DFT results

* 19H-SiC [P3m1]: PBEsol enthalpy of formation -0.3 eV per atom; vs experiment: SiC (phase not stated): formation enthalpy = -65.3 kJ/mol, or -0.338 eV/atom (298 K, marked uncertain)
* InGaP2 [P3m1]: PBE enthalpy of formation -0.3 eV per atom
* B5NP4 [R3m, #160]: PBE enthalpy of formation -0.3 eV per atom
* ordered CdS0.5Se0.25Te0.25 [C2/m, #12]: r2SCAN enthalpy of formation -0.6 eV per atom
* AlC4SiV6 [P-6m2, #187]: PBE (remark: doubtful: it includes the strain energy of another functional's geometry) enthalpy of formation -0.6 eV per atom
* ordered Mg0.5Zn0.5Se [R-3m, #166]: LDA enthalpy of formation -0.9 eV per atom
* fluorite-type silica [Fm-3m, #225]: r2SCAN enthalpy of formation -1.7 eV per atom; vs experiment: SiO2 (phase not stated): formation enthalpy = -910.9 kJ/mol (298 K)
* Al2LaN7Sc4 [I4mm, #107]: PBE enthalpy of formation -1.4 eV per atom
* CaZnO2 [P3m1]: PBEsol enthalpy of formation -2.1 eV per atom
* HfTiO4 [Pc]: PBE (remark: doubtful: it includes the strain energy of another functional's geometry) enthalpy of formation -3.2 eV per atom; vs experiment: HfTiO4 (orthorhombic alpha-PbO2 type, disordered, Pbcn): formation enthalpy = -2034 kJ/mol (powder, 298 K, oxide-melt solution calorimetry with tabulated oxide enthalpies)
* AgCr4Mn3O12 [Im-3, #204]: PBE+U enthalpy of formation -1.9 eV per atom
* ordered AgI0.75Cl0.25 [Pm-3m, #221]: PET-MAD-S 1.6+D3(BJ) (machine-learned potential) enthalpy of formation -0.5 eV per atom
* ordered Sn0.5Si0.5S2 [Fmm2, #42]: MACE-MPA-0 (machine-learned potential) enthalpy of formation -0.4 eV per atom
* Cl6CsRbS [P42/mmc, #131]: PBEsol enthalpy of formation -1.1 eV per atom
* ordered Sn0.75Si0.25 [R3m, #160]: PBE enthalpy of formation 0.1 eV per atom
* Se10Ta3V [Amm2, #38]: WC (remark: doubtful: it includes the strain energy of another functional's geometry) enthalpy of formation -0.3 eV per atom